DFT results

Tl2Ga2SeTe3 (Cmcm) by PBEsol -> calculated density 7.350 g/cm^3, avg. NN distance r_NN 2.750 Å, unit-cell edge length a 11.56 Å, cell length b 11.82 Å, c-axis length 6.681 Å
YNbSe2Te2 (P-6m2, #187), pressure: 4 GPa by LDA -> density of states N(E) averaged over approximately E_F ± 0.2 eV 0.933 states/eV per atom
paraelectric lithium niobate (R-3c, #167) by GLLB-SC (remark: doubtful) -> electron effective mass m* 0.78 m₀
half-Heusler NbCoSb (F-43m) by r²SCAN -> mean Fermi speed 2.220 10⁵ m/s
Ba2SbTaO6 (P4/mmm, #123) by MACE-MPA-0 (machine-learned potential) -> min. optical phonon freq. at Γ (imag. as negative) -149.9 cm^-1
HfZr2NbSe8 (Pmm2, #25) by PBE (remark: doubtful) -> density of states N(E) averaged over approximately E_F ± 0.4 eV 0.383 states/eV per atom
alpha-diplatinum silicide, uniaxial strain ε = +1.2% along [100] by PBEsol -> density of states N(E) averaged over approximately E_F ± 0.2 eV 0.257 states/eV per atom, mean Fermi speed 10.22 10⁵ m/s, E(ε) − E(0) 0.956 meV per atom, uniaxial tensile stress (negative in compression) 1.805 GPa
Cr2WMoN4 (P3m1, #156), -2% equibiaxial strain in (0001) by PBE -> unit-cell edge length a 2.743 Å, c-axis length 11.00 Å, calculated density 10.18 g/cm^3, avg. NN distance r_NN 2.071 Å, shortest W–X distance (X in the first shell) 2.109 Å, longest W–neighbour distance in the first coordination sphere 2.112 Å
KGaF4 (potassium tetrafluorogallate) (I4/mcm, #140), in the KAuF4 lattice by HSE06@PBE -> calculated electronic band gap 6.70 eV
BaSrHf2O6 (P4/mmm, #123) by r²SCAN -> calculated electronic band gap 3.93 eV
BaLaFe2O6 (Fm-3m, #225) by LDA -> density of states N(E) averaged over approximately E_F ± 0.2 eV 0.339 states/eV per atom, spin polarization near E_F -51.76 %, largest local spin magnetic moment μ_spin 2.374 μ_B
CaMg2Bi2 (P-3m1, #164) by r²SCAN -> compression modulus 38 GPa [experiment: bulk modulus 37 GPa (synchrotron XRD in a diamond anvil cell)]
cubic SrTiO3 (Pm-3m), +2.4% uniaxial strain along [111], other dimensions held by GW (G0W0@LDA) -> calculated electronic band gap 3.34 eV [experiment: unstrained SrTiO3 (Pm-3m): band gap 3.2 eV (298 K)]
KNaBi2Hf4O12 (Pmm2, #25), +0.5% equibiaxial strain in (100) by PBEsol -> longest O–neighbour distance in the first coordination sphere 2.181 Å, out-of-plane strain normal to (100) -0.403 %
Co9PtNi2 (P4/mmm), +3% biaxial strain in the (001) plane by PBEsol -> out-of-plane strain normal to (001) -3.656 %
ordered Sc0.5In0.5N (R-3m, #166), -2.4% equibiaxial strain in (0001), other strain components zero by PBEsol -> calculated electronic band gap 1.70 eV
rock-salt strontium selenide (Fm-3m, #225) by PBEsol -> average high-frequency dielectric constant 5.402, isotropically averaged refractive index n(λ → ∞) 2.324, Δn (n_e − n_o) 0.000 [experiment: electronic permittivity 4.8 (rock-salt), refractive index 2.22 (at 589 nm)]
demicheleite-(Br) (bismuth sulfobromide), uniaxial strain ε = +1.5% along [010] by LDA -> mean atomic volume 25.9 Å³ per atom [experiment: unstrained BiSBr (Pnma): volume 26.00 Å³/atom (diffraction)]
TlAlF4 (thallium tetrafluoroaluminate) (P4/mmm, #123) by PET-MAD-S 1.6 (machine-learned potential) -> E_f -3.27 eV per atom
Pt3Se4Te2 (C2/m, #12), pressure: 0.5 GPa by PBE -> unit-cell edge length a 6.740 Å, cell length b 11.67 Å, c-axis length 5.245 Å, calculated density 9.313 g/cm^3, avg. NN distance r_NN 2.582 Å, shortest Pt–X distance (X in the first shell) 2.555 Å
YSc2GaN4 (I4/mmm, #139) by PET-OMat-S (machine-learned potential) -> min. optical phonon freq. at Γ (imag. as negative) -166.1 cm^-1
BAlAsBi (P3m1, #156), in the BAlAsSb lattice by PBE (remark: without LO-TO splitting) -> highest-frequency Γ mode without LO–TO splitting 608 cm^-1
ordered Mg0.5Hg0.5I2 (P-4m2, #115), +1.5% equibiaxial strain in (001) by optB88-vdW -> E(ε) − E(0) 1.057 meV per atom, avg. in-plane stress (+ = tension) 0.271 GPa
Ti2SeS (Imm2), +1.5% biaxial strain in the (100) plane, other dimensions held by GFN1-xTB (tight binding) -> density of states N(E) averaged over approximately E_F ± 0.2 eV 2.957 states/eV per atom, mean Fermi speed 0.503 10⁵ m/s, E(ε) − E(0) 6.797 meV per atom, avg. in-plane stress (+ = tension) 3.046 GPa
NaAs (P4/mmm, #123) by PBE+D3 -> mean atomic volume 19.5 Å³ per atom
RbAlH4 (I-4m2, #119) by HSE06@PBE -> calculated direct gap E_g,dir 5.405 eV
Ti3CN2 (P21/m), -1% biaxial strain in the (001) plane by PBE -> density of states N(E) averaged over approximately E_F ± 0.4 eV 0.358 states/eV per atom, E(ε) − E(0) 3.713 meV per atom, avg. in-plane stress (+ = tension) -5.944 GPa
ordered Zr0.25Ti0.75O2 (C222, #21), uniaxial strain ε = +1.5% along [010] by r2SCAN+rVV10 (remark: doubtful) -> hole conductivity effective mass (directional harmonic mean) 2.584 m₀
Ti2Ni (Fd-3m, #227), +2.4% [001] uniaxial strain, lateral dimensions fixed by PET-MAD-S 1.6 (machine-learned potential) -> E(ε) − E(0) 4.194 meV per atom, uniaxial tensile stress (negative in compression) 3.769 GPa
AlBNP (P-6m2, #187), +2% equibiaxial strain in (0001) by HSE06@PBE -> calculated electronic band gap 0.49 eV
2H delafossite copper gallium oxide, +2% equibiaxial strain in (0001) by PBEsol -> min. optical phonon freq. at Γ (imag. as negative) 51.29 cm^-1
SrPbZrNbO6 (P4mm, #99), pressure: 5 GPa by revTPSS -> calculated electronic band gap 0.00 eV